Calculated properties

trigonal F6GeLiRb in P312, no. 149 was studied in PET-MAD-S 1.6 (machine-learned potential) (remark: without LO-TO splitting), where its maximum zone-center phonon frequency (no LO-TO splitting) equals 605 cm⁻¹.
Within DFT-HSE06, rhombohedral Hg2Mg2S5Zn in R3m, no. 160 (-0.75% biaxial strain parallel to (11-20)) is found to have a calculated E_g (direct) of 1.493 eV, an E(ε) − E(0) of 0.815 meV/atom and a ⟨σ_∥⟩ (tension positive) of -0.742 GPa.
Within PET-OMat-S (machine-learned potential), trigonal Al2LuSi2 in P-3m1, no. 164 (-0.8% biaxial strain parallel to (0001)) is found to have a volume of 19 Å³ per atom.
Within DFT-r2SCAN, cubic AlB3N4 in P-43m, no. 215 (-3% strain applied along the [111] axis) is found to have a softest optical mode frequency at q = 0 (negative if unstable) of 468.2 cm⁻¹, a mean κ_lat (T = 300 K) of 147.2 W/m-K, a lattice thermal conductivity κ_⊥ (normal to c) at 300 K of 138.1 W/m-K, a lattice thermal conductivity κ_L along c at 300 K of 165.4 W/m-K and an isotropic average of the lattice thermal conductivity tensor at 300 K in the absence of isotopic disorder of 155.8 W/m-K.
tetragonal P3Rh4Y in P4/mmm, no. 123 was studied in DFT-PBEsol, where its softest optical mode frequency at q = 0 (negative if unstable) equals 85.09 cm⁻¹, its e-ph resistivity at 300 K (I ∥ ab) equals 27.01 uOhm cm, its phonon-limited resistivity along the c axis at 300 K equals 21.34 uOhm cm, its λ equals 0.318 and its electronic mean free path ℓ at 300 K equals 8.034 nm.
Within HISS+SOC, tetragonal AtH2Na3 in I4/mmm, no. 139 (-1% biaxial strain parallel to (001)) is found to have a calculated E_g of 4.1 eV.
La3MoO6 in R-3 was studied in DFT-PBEsol (remark: not the ground state), where its formation energy from the elements equals -2.9 eV atom⁻¹.
monoclinic Al2GaN4Sc in P2/m, no. 10 (lattice parameters set to ScInAl2N4 values) was studied in DFT-HSE06, where its calculated E_g (direct) equals 2.944 eV.
Within DFT-r2SCAN, KPF6 in R-3 is found to have a volume of 13 Å³ per atom. When KPF6 (Pa-3) is measured, the volume is 14.32 Å³/atom (diffraction).
Within PET-OMAD-S (machine-learned potential), tetragonal AgCoMg2 in P4/mmm, no. 123 is found to have a B_0 of 81 GPa.
rhombohedral As4Ga4InP in R3m, no. 160 was studied in PET-OMAD-S+D3(BJ) (machine-learned potential), where its single-crystal elastic constant C44 equals 29.64 GPa, its Poisson's ratio ν_H in the Hill approximation equals 0.287, its Vickers hardness H_V from an empirical formula equals 5.143 GPa, its polycrystalline longitudinal elastic wave velocity v_l equals 4.617 km/s, its polycrystalline shear wave velocity equals 2.525 km/s and its Debye temperature from elastic constants equals 296.9 K.
TiIr2Al in Fm-3m (on the lattice of TiCo2Al) was studied in AM05+SOC, where its calculated E_g equals 0.0 eV.
BaCa2Al in P4/mmm was studied in MACE-MPA-0 (machine-learned potential), where its polycrystalline shear modulus in the Voigt-Reuss-Hill approximation equals 12.49 GPa, its Young's modulus (Voigt–Reuss–Hill average) equals 30.69 GPa, its single-crystal elastic constant C11 equals 35.79 GPa, its single-crystal elastic constant C12 equals 7.00 GPa, its single-crystal elastic constant C13 equals 13.76 GPa and its single-crystal elastic constant C33 equals 28.99 GPa.
Within B3PW91, rhombohedral CaHPZn in R-3m, no. 166 is found to have a calculated E_g (direct) of 3.398 eV.
Within rSCAN, SrAuGe3 in I4mm (on the lattice of SrAuSn3) is found to have a near-Fermi-level density of states (DOS, window half-width ≈ 0.2 eV) of 0.408 states/eV per atom.
rhombohedral C4GeSi3Sn2 in R3m, no. 160 (pressure: 1.5 GPa) was studied in r2SCAN+SOC, where its calculated E_g equals 0.0 eV.
rhombohedral Pb3S5Sn2 in R-3m, no. 166 was studied in DFT-PBEsol, where its softest optical mode frequency at q = 0 (negative if unstable) equals 31.16 cm⁻¹.
rhombohedral CdNS3 in R-3, no. 148 was studied in r2SCAN+D3(BJ), where its near-Fermi-level density of states (DOS, window half-width ≈ 0.4 eV) equals 0.164 states/eV per atom and its highest Gamma-point phonon wavenumber of the calculated cell equals 795.1 cm⁻¹.
tetragonal Co2PdPt5 in I4/mmm, no. 139 (+2.4% strain applied along the [001] axis) was studied in LDA (VWN), where its calculated E_g equals 0.0 eV.
hexagonal C2MoN3Nb4 in P-6m2, no. 187 was studied in DFT-HSE06, where its calculated E_g equals 0.0 eV.
monoclinic AlGa3Sc4 in Cm, no. 8 (pressure: 10 GPa) was studied in PET-OMAD-S (machine-learned potential) (remark: without LO-TO splitting), where its maximum zone-center phonon frequency (no LO-TO splitting) equals 380 cm⁻¹.
Within DFT-PBEsol, rhombohedral BiCl6InRb2 in R3, no. 146 is found to have a hole effective mass m_h* harmonically averaged over directions of 0.291 mₑ, a polycrystalline shear modulus in the Voigt-Reuss-Hill approximation of 5.02 GPa, a Young's modulus (Voigt–Reuss–Hill average) of 13.67 GPa, a single-crystal elastic constant C11 of 27.02 GPa and a single-crystal elastic constant C12 of 17.11 GPa.
Within DFT-HSE06, monoclinic CdCu2S2SiTe2 in C2, no. 5 is found to have a unit-cell edge length a of 12.36 angstrom, a cell length b of 5.824 angstrom, a c-axis length of 5.810 angstrom, a density of 5.178 g cm⁻³, an avg. NN distance r_NN of 2.348 angstrom and a cell angle beta (conventional cell) of 115.8 degrees.
Within MACE-MPA-0 (machine-learned potential), CsCl-type ZnZr is found to have a volume of 19 Å³ per atom. When ZnZr (Pm-3m) is measured, the volume is 18.56 Å³/atom (diffraction).